Simulation summary

orthorhombic As2 Cd1 (space group Pna2$_{1}$) by DFT (r2SCAN) -> lowest zone-center optical phonon frequency (negative if imaginary) 41.23 cm-1
trigonal Al1 Ga5 N5 P1 (space group P3m1), P = 4 GPa by PET-OMAD-S (machine-learned potential) -> V/N 12 Å3/atom
InAgTe2 (space group P-421m) by PET-OMat-S (machine-learned potential) -> V/N 30 Å3/atom; vs observed: InAgTe2 (I-42d): volume = 33.02 Å³/atom (diffraction)
trigonal Cu1 Ga1 O2 (space group P3m1) by SevenNet-0 (machine-learned potential) -> compression modulus 112 GPa; vs observed: Cu1 Ga1 O2 (delafossite, R-3m): bulk modulus = 202 GPa (powder)
MgFeGe (space group P-62m) by PW91 -> magnetic moment per atom 0.6 μB per atom
rhombohedral Bi2 Cr1 O6 Sn1 (space group R3) by DFT-PBE -> calculated bandgap energy 0.0 eV
monoclinic Al3 Ga1 N4 (space group Cm), P3m1 atomic arrangement by DFT (r2SCAN) -> ρ 4.029 g/cc, mean nearest-neighbour (NN) spacing 1.899 Å
hexagonal S1 Te2 V2 (space group P$\bar{6}$m2), ISPIN = 1 by TPSS (remark: doubtful: it includes the strain energy of another functional's geometry) -> total energy referenced to the ferromagnetically initialised calculation 109.7 meV per V atom
Sc2ZnPb (space group P4/mmm) by DFT (LDA) -> calculated bandgap energy 0.0 eV
cubic CsPbBr$_{3}$, +1.8% shear, axes [001] and [110] by DFT-PBEsol -> calculated E$_{g}$ (direct) 1.418 eV
rock-salt LaN (space group Fm-3m), +1.2% uniaxial strain along [001] by r2SCAN+rVV10 -> V/N 19 Å3/atom; vs observed: unstrained LaN (Fm-3m): volume = 18.50 Å³/atom (diffraction)
tetragonal O6 Pb2 Sn1 Ti1 (space group P4/mmm) by DFT-PBE -> E$_{f}$ -1.8 eV per atom
tetragonal Mg1 O6 Sr1 Ti2 (space group I4mm) by DFT-PBEsol -> calculated E$_{g}$ (direct) 2.530 eV
Zr5Ge3 (space group P63/mcm), +2% uniaxial strain along [0001] by DFT-PBEsol -> V/N 20 Å3/atom
trigonal Al3 Ga2 N8 Sc3 (space group P3m1), at the lattice parameters of In$_{3}$Ga$_{2}$Al$_{3}$N$_{8}$ by DFT-PBEsol -> calculated E$_{g}$ (direct) 2.276 eV
rhombohedral Cd1 S5 Zn4 (space group R3m) by DFT-PBEsol -> V/N 20 Å3/atom
trigonal Si1 Sn1 (space group P3m1) by PET-OMAD-S (machine-learned potential) -> lowest zone-center optical phonon frequency (negative if imaginary) 41.64 cm-1
HMnO2 (space group Pnma), started as Pmc21 by DFT-PBEsol (remark: not the ground state) -> max. atomic spin moment m$_{s}$ 3.675 Bohr magnetons, ΔE relative to P21/c 2.44 meV per atom
orthorhombic Mo1 Se8 Ta1 W2 (space group Pmm2), +1% (010) biaxial strain by PBE+D3(BJ) -> elastic strain energy 2.697 meV per atom, mean biaxial stress (tension positive) 2.164 GPa
tetragonal In2 N5 Sc3 (space group I4/mmm), +0.5% (001) biaxial strain by DFT (LDA) -> calculated bandgap energy 0.3 eV
monoclinic Ga3 N1 P2 (space group Cc), uniaxial strain ∥ [010]: -0.8% by DFT-PBEsol -> calculated bandgap energy 0.9 eV
tetragonal Ag3 Br2 Cl2 Li1 (space group P4mm) by rSCAN -> calculated E$_{g}$ (direct) 2.866 eV
trigonal Al1 Ga2 N3 (space group P3m1), +3% (0001) biaxial strain by DFT-PBEsol (remark: without LO-TO splitting) -> highest-frequency Γ mode without LO–TO splitting 725 cm-1
tetragonal Ge1 Mo2 Nb2 Si7 (space group P4mm) by DFT-PBE -> V/N 14 Å3/atom